First-principles data

NbNiRu (space group Amm2) by r2SCAN => plasma energy 3.49 eV, Fermi-surface rms average of v<sub>F</sub> 3.32 ×10⁵ m/s, product of resistivity and mean free path 15.1 ×10⁻¹⁶ Ω m², plasma frequency along the direction where it is lowest 2.84 eV, maximum plasma energy ħω_p 4.05 eV, ρλ along the most favorable axis 11.9 ×10⁻¹⁶ Ω m²
Pd2 Sc3 Zn1 (space group P4/mmm, No. 123) by r2SCAN => plasma energy 4.88 eV, Fermi-surface rms average of v<sub>F</sub> 5.29 ×10⁵ m/s, product of resistivity and mean free path 11.4 ×10⁻¹⁶ Ω m², plasma frequency along the direction where it is lowest 3.29 eV, maximum plasma energy ħω_p 5.51 eV, ρλ along the most favorable axis 9.15 ×10⁻¹⁶ Ω m²
Ir4 Pt1 Rh4 (space group I4/mmm, No. 139) by r2SCAN => plasma energy 7.42 eV, Fermi-surface rms average of v<sub>F</sub> 5.17 ×10⁵ m/s, product of resistivity and mean free path 4.96 ×10⁻¹⁶ Ω m², plasma frequency along the direction where it is lowest 7.34 eV, maximum plasma energy ħω_p 7.58 eV, ρλ along the most favorable axis 4.68 ×10⁻¹⁶ Ω m²
Ca2 Ga3 Ir4 Ta1 (space group P-4m2, No. 115) by r2SCAN => plasma energy 3.46 eV, Fermi-surface rms average of v<sub>F</sub> 4.55 ×10⁵ m/s, product of resistivity and mean free path 20.4 ×10⁻¹⁶ Ω m², plasma frequency along the direction where it is lowest 2.14 eV, maximum plasma energy ħω_p 3.95 eV, ρλ along the most favorable axis 16.0 ×10⁻¹⁶ Ω m²
Hf4Zr3 (space group P63/m) by r2SCAN => plasma energy 3.60 eV, Fermi-surface rms average of v<sub>F</sub> 4.07 ×10⁵ m/s, product of resistivity and mean free path 16.6 ×10⁻¹⁶ Ω m², plasma frequency along the direction where it is lowest 3.34 eV, maximum plasma energy ħω_p 4.07 eV, ρλ along the most favorable axis 12.3 ×10⁻¹⁶ Ω m²
Ag8 Mg3 Sr3 (space group Immm, No. 71) by r2SCAN => plasma energy 4.59 eV, Fermi-surface rms average of v<sub>F</sub> 7.10 ×10⁵ m/s, product of resistivity and mean free path 17.5 ×10⁻¹⁶ Ω m², plasma frequency along the direction where it is lowest 4.12 eV, maximum plasma energy ħω_p 5.34 eV, ρλ along the most favorable axis 13.3 ×10⁻¹⁶ Ω m²
Ga1 Ru3 Sc4 (space group R-3m, No. 166) by r2SCAN => plasma energy 3.87 eV, Fermi-surface rms average of v<sub>F</sub> 4.46 ×10⁵ m/s, product of resistivity and mean free path 15.4 ×10⁻¹⁶ Ω m², plasma frequency along the direction where it is lowest 3.78 eV, maximum plasma energy ħω_p 3.92 eV, ρλ along the most favorable axis 15.2 ×10⁻¹⁶ Ω m²
Sb1 Sc5 Sn2 (space group I4/mcm, No. 140) by r2SCAN => plasma energy 2.11 eV, Fermi-surface rms average of v<sub>F</sub> 2.23 ×10⁵ m/s, product of resistivity and mean free path 27.1 ×10⁻¹⁶ Ω m², plasma frequency along the direction where it is lowest 1.70 eV, maximum plasma energy ħω_p 2.29 eV, ρλ along the most favorable axis 24.1 ×10⁻¹⁶ Ω m²
Ag2 Te3 (space group R-3m, No. 166) by r2SCAN+rVV10 => plasma energy 5.80 eV, Fermi-surface rms average of v<sub>F</sub> 7.91 ×10⁵ m/s, product of resistivity and mean free path 12.1 ×10⁻¹⁶ Ω m², plasma frequency along the direction where it is lowest 5.76 eV, maximum plasma energy ħω_p 5.89 eV, ρλ along the most favorable axis 11.7 ×10⁻¹⁶ Ω m²
Ge1 Ni4 V1 (space group C2/m, No. 12) by r2SCAN => plasma energy 2.73 eV, Fermi-surface rms average of v<sub>F</sub> 2.30 ×10⁵ m/s, product of resistivity and mean free path 16.9 ×10⁻¹⁶ Ω m², plasma frequency along the direction where it is lowest 2.36 eV, maximum plasma energy ħω_p 3.24 eV, ρλ along the most favorable axis 12.3 ×10⁻¹⁶ Ω m²
Pt1 Si3 Y1 (space group P2/m, No. 10) by r2SCAN => plasma energy 3.82 eV, Fermi-surface rms average of v<sub>F</sub> 6.76 ×10⁵ m/s, product of resistivity and mean free path 24.5 ×10⁻¹⁶ Ω m², plasma frequency along the direction where it is lowest 2.39 eV, maximum plasma energy ħω_p 4.64 eV, ρλ along the most favorable axis 17.5 ×10⁻¹⁶ Ω m²
NiAuSe4 (space group P2/m) by r2SCAN => plasma energy 2.42 eV, Fermi-surface rms average of v<sub>F</sub> 4.61 ×10⁵ m/s, product of resistivity and mean free path 40.7 ×10⁻¹⁶ Ω m², plasma frequency along the direction where it is lowest 1.78 eV, maximum plasma energy ħω_p 3.01 eV, ρλ along the most favorable axis 27.0 ×10⁻¹⁶ Ω m²
NdPdZn (space group P-62m) by r2SCAN => plasma energy 3.61 eV, Fermi-surface rms average of v<sub>F</sub> 3.98 ×10⁵ m/s, product of resistivity and mean free path 16.5 ×10⁻¹⁶ Ω m², plasma frequency along the direction where it is lowest 3.06 eV, maximum plasma energy ħω_p 4.51 eV, ρλ along the most favorable axis 10.7 ×10⁻¹⁶ Ω m²
Ag1 O2 Pd1 (space group Pmmm, No. 47) by r2SCAN => plasma energy 3.17 eV, Fermi-surface rms average of v<sub>F</sub> 3.76 ×10⁵ m/s, product of resistivity and mean free path 18.7 ×10⁻¹⁶ Ω m², plasma frequency along the direction where it is lowest 1.78 eV, maximum plasma energy ħω_p 4.20 eV, ρλ along the most favorable axis 10.5 ×10⁻¹⁶ Ω m²
In8 La1 Pd4 (space group I4/mmm, No. 139) by r2SCAN => plasma energy 4.32 eV, Fermi-surface rms average of v<sub>F</sub> 6.70 ×10⁵ m/s, product of resistivity and mean free path 19.1 ×10⁻¹⁶ Ω m², plasma frequency along the direction where it is lowest 4.12 eV, maximum plasma energy ħω_p 4.42 eV, ρλ along the most favorable axis 18.6 ×10⁻¹⁶ Ω m²
Au1 Nb1 Se2 (space group P6<sub>3</sub>/mmc, No. 194) by r2SCAN => plasma energy 0.98 eV, Fermi-surface rms average of v<sub>F</sub> 2.70 ×10⁵ m/s, product of resistivity and mean free path 152 ×10⁻¹⁶ Ω m²
ZrTi2Ru (space group P4/mmm) by r2SCAN => plasma energy 4.44 eV, Fermi-surface rms average of v<sub>F</sub> 3.89 ×10⁵ m/s, product of resistivity and mean free path 10.0 ×10⁻¹⁶ Ω m², plasma frequency along the direction where it is lowest 3.69 eV, maximum plasma energy ħω_p 4.77 eV, ρλ along the most favorable axis 8.58 ×10⁻¹⁶ Ω m²
Ca6GaAl (space group I4/mmm) by r2SCAN => plasma energy 4.04 eV, Fermi-surface rms average of v<sub>F</sub> 5.38 ×10⁵ m/s, product of resistivity and mean free path 17.4 ×10⁻¹⁶ Ω m², plasma frequency along the direction where it is lowest 3.81 eV, maximum plasma energy ħω_p 4.47 eV, ρλ along the most favorable axis 14.0 ×10⁻¹⁶ Ω m²
Al1 Cu1 Pd2 (space group P4/mmm, No. 123) by r2SCAN => plasma energy 6.11 eV, Fermi-surface rms average of v<sub>F</sub> 8.32 ×10⁵ m/s, product of resistivity and mean free path 11.6 ×10⁻¹⁶ Ω m², plasma frequency along the direction where it is lowest 4.92 eV, maximum plasma energy ħω_p 6.63 eV, ρλ along the most favorable axis 9.51 ×10⁻¹⁶ Ω m²
ZrPdPtIn (space group F-43m) by r2SCAN => plasma energy 4.67 eV, Fermi-surface rms average of v<sub>F</sub> 5.09 ×10⁵ m/s, product of resistivity and mean free path 12.0 ×10⁻¹⁶ Ω m²
C2 Sn1 Te1 Ti4 (space group P-6m2, No. 187) by r2SCAN => plasma energy 3.63 eV, Fermi-surface rms average of v<sub>F</sub> 4.00 ×10⁵ m/s, product of resistivity and mean free path 15.9 ×10⁻¹⁶ Ω m², plasma frequency along the direction where it is lowest 2.07 eV, maximum plasma energy ħω_p 4.20 eV, ρλ along the most favorable axis 11.9 ×10⁻¹⁶ Ω m²
Ca2Sn2As3 (space group C2/m) by r2SCAN+rVV10 => plasma energy 2.81 eV, Fermi-surface rms average of v<sub>F</sub> 6.51 ×10⁵ m/s, product of resistivity and mean free path 41.6 ×10⁻¹⁶ Ω m², plasma frequency along the direction where it is lowest 1.59 eV, maximum plasma energy ħω_p 3.79 eV, ρλ along the most favorable axis 24.8 ×10⁻¹⁶ Ω m²
La2 Ni1 Rh3 Sn4 (space group P-4m2, No. 115) by r2SCAN => plasma energy 3.95 eV, Fermi-surface rms average of v<sub>F</sub> 4.36 ×10⁵ m/s, product of resistivity and mean free path 14.3 ×10⁻¹⁶ Ω m², plasma frequency along the direction where it is lowest 2.38 eV, maximum plasma energy ħω_p 4.53 eV, ρλ along the most favorable axis 10.9 ×10⁻¹⁶ Ω m²
Ga2 Pd1 Sc5 (space group I4/mcm, No. 140) by r2SCAN => plasma energy 1.78 eV, Fermi-surface rms average of v<sub>F</sub> 1.89 ×10⁵ m/s, product of resistivity and mean free path 32.1 ×10⁻¹⁶ Ω m², plasma frequency along the direction where it is lowest 1.51 eV, maximum plasma energy ħω_p 1.89 eV, ρλ along the most favorable axis 29.9 ×10⁻¹⁶ Ω m²
Al12 Au1 Y4 (space group Im-3m, No. 229) by r2SCAN => plasma energy 3.53 eV, Fermi-surface rms average of v<sub>F</sub> 5.58 ×10⁵ m/s, product of resistivity and mean free path 23.4 ×10⁻¹⁶ Ω m²
C1 Ge2 Nb2 Y2 (space group I4/mmm, No. 139) by r2SCAN => plasma energy 3.08 eV, Fermi-surface rms average of v<sub>F</sub> 3.69 ×10⁵ m/s, product of resistivity and mean free path 21.0 ×10⁻¹⁶ Ω m², plasma frequency along the direction where it is lowest 3.04 eV, maximum plasma energy ħω_p 3.10 eV, ρλ along the most favorable axis 19.6 ×10⁻¹⁶ Ω m²
Ba1 Ga3 Mg9 (space group C2/m, No. 12) by r2SCAN => plasma energy 4.74 eV, Fermi-surface rms average of v<sub>F</sub> 7.58 ×10⁵ m/s, product of resistivity and mean free path 17.8 ×10⁻¹⁶ Ω m², plasma frequency along the direction where it is lowest 3.78 eV, maximum plasma energy ħω_p 5.96 eV, ρλ along the most favorable axis 12.8 ×10⁻¹⁶ Ω m²
Al5 Ba2 In1 Sr3 (space group P-6m2, No. 187) by r2SCAN => plasma energy 2.36 eV, Fermi-surface rms average of v<sub>F</sub> 3.11 ×10⁵ m/s, product of resistivity and mean free path 30.3 ×10⁻¹⁶ Ω m², plasma frequency along the direction where it is lowest 2.16 eV, maximum plasma energy ħω_p 2.72 eV, ρλ along the most favorable axis 25.0 ×10⁻¹⁶ Ω m²
Al1 C1 Co2 Fe1 (space group P4/mmm, No. 123) by r2SCAN => plasma energy 2.63 eV, Fermi-surface rms average of v<sub>F</sub> 2.94 ×10⁵ m/s, product of resistivity and mean free path 21.0 ×10⁻¹⁶ Ω m², plasma frequency along the direction where it is lowest 2.08 eV, maximum plasma energy ħω_p 3.49 eV, ρλ along the most favorable axis 12.0 ×10⁻¹⁶ Ω m²
In1 Pd1 Sc1 Zn1 (space group F-43m, No. 216) by r2SCAN => plasma energy 4.89 eV, Fermi-surface rms average of v<sub>F</sub> 6.32 ×10⁵ m/s, product of resistivity and mean free path 13.6 ×10⁻¹⁶ Ω m²
Ni3Al2 (space group P4/mmm) by r2SCAN => plasma energy 4.77 eV, Fermi-surface rms average of v<sub>F</sub> 4.29 ×10⁵ m/s, product of resistivity and mean free path 10.3 ×10⁻¹⁶ Ω m², plasma frequency along the direction where it is lowest 3.68 eV, maximum plasma energy ħω_p 5.23 eV, ρλ along the most favorable axis 8.41 ×10⁻¹⁶ Ω m²
Al3 Pd2 U1 (space group P6/mmm, No. 191) by r2SCAN => plasma energy 3.82 eV, Fermi-surface rms average of v<sub>F</sub> 5.88 ×10⁵ m/s, product of resistivity and mean free path 20.7 ×10⁻¹⁶ Ω m², plasma frequency along the direction where it is lowest 3.42 eV, maximum plasma energy ħω_p 4.52 eV, ρλ along the most favorable axis 17.0 ×10⁻¹⁶ Ω m² [experiment: plasma energy 5.46 eV (Optical reflectivity)]